DFT results

Formula	Symmetry	System	Functional	Remark	Result	measured
brannerite-type CdV2O6	C2/m	+2% biaxial strain in the (010) plane	DFT (PBEsol)	doubtful	me* 1.68 m_e	-
ordered BaZr0.5Ti0.5O3	Fm-3m	+1% (001) biaxial strain	PET-OMat-S (machine-learned potential)	-	lowest Γ-point phonon frequency excluding acoustic modes (imaginary reported as negative) -111.8 1/cm	-
Ga3AlP3As	Cm	+2% biaxial strain in the (001) plane	PBE+D3	-	atomic volume 22 Å^3/atom	-
cubic lead zirconate	-	-	DFT (PBE)	-	atomic volume 15 Å^3/atom	PbZrO3 (Pbam): volume = 14.27 Å³/atom (100 K, diffraction)
Mn3Pt	P-4m2	-0.75% (001) biaxial strain	r2SCAN meta-GGA	-	density of states within about 0.4 eV of the Fermi energy 0.622 states/eV per atom; largest atomic spin magnetic moment 3.470 μB	unstrained Mn3Pt (Pm-3m): ordered moment = 3 μB (for Mn, 77 K, neutron powder diffraction)
AcBr3	P63/m	-	r2SCAN meta-GGA	-	cell parameter a 8.187 angstrom; c-axis lattice parameter 4.723 angstrom; crystal density 5.655 g/cm^3; nearest-neighbor distance averaged over all atoms 3.208 angstrom	a = 8.07, c = 4.69 Å (Y(OH)3 type), density = 5.85 g/cm³ (298 K)
Sc5GaN6	C2/m	-	PET-OMat-S (machine-learned potential)	-	formation energy from the elements -1.6 eV per atom	-
CdGeSi2O7	C2	-	MACE-MPA-0 (machine-learned potential)	without LO-TO splitting	highest Γ-point phonon frequency 993 1/cm	-
ordered Sn0.25Si0.75C	P3m1	+1.5% (0001) biaxial strain	GW (G0W0 from PBE)	-	theoretical direct band gap 3.482 eV	-
4H-Ag	P63/mmc	started as P63/mmc	DFT (PBE)	-	ρλ along the c-axis 9.130 10⁻¹⁶ Ω m²; energy relative to the face-centred cubic (fcc) structure 3.28 meV atom⁻¹	-
La2SnN2S2	P-6m2	at p = 2 GPa	r2SCAN meta-GGA	-	cell parameter a 3.679 angstrom; c-axis lattice parameter 12.01 angstrom; crystal density 5.767 g/cm^3; nearest-neighbor distance averaged over all atoms 2.489 angstrom; shortest bond length from Sn to its first coordination sphere 2.124 angstrom; longest Sn bond length in the first coordination shell 2.124 angstrom	-
Mo3SnS8	-	2D form	PET-MAD-S 1.6 (machine-learned potential)	doubtful: it includes the strain energy of another functional's geometry	formation energy from the elements -0.6 eV per atom	-
CoCu	C2/m	uniaxial strain ∥ [100]: +0.8%	DFT (PBE)	-	largest atomic spin magnetic moment 1.600 μB; elastic strain energy 0.431 meV atom⁻¹; uniaxial tensile stress (negative in compression) 1.159 GPa	-
hcp Cu	P63/mmc	+1.6% biaxial strain in the (0001) plane	DFT (PBEsol)	without LO-TO splitting	highest Γ-point phonon frequency 261 1/cm	-
ordered Sn0.5Ge0.5Si2N4	Pm	uniaxial strain ∥ [001]: -1.5%	DFT (PBEsol)	-	longest N bond length in the first coordination shell 1.997 angstrom; mean lateral strain ε_lat 0.395 %	-
CoPdSi	P-62m	non-spin-polarized	DFT (PBEsol)	-	density of states within about 0.4 eV of the Fermi energy 0.863 states/eV per atom; energy relative to the ferromagnetically initialized state 4.06 meV per Co atom	-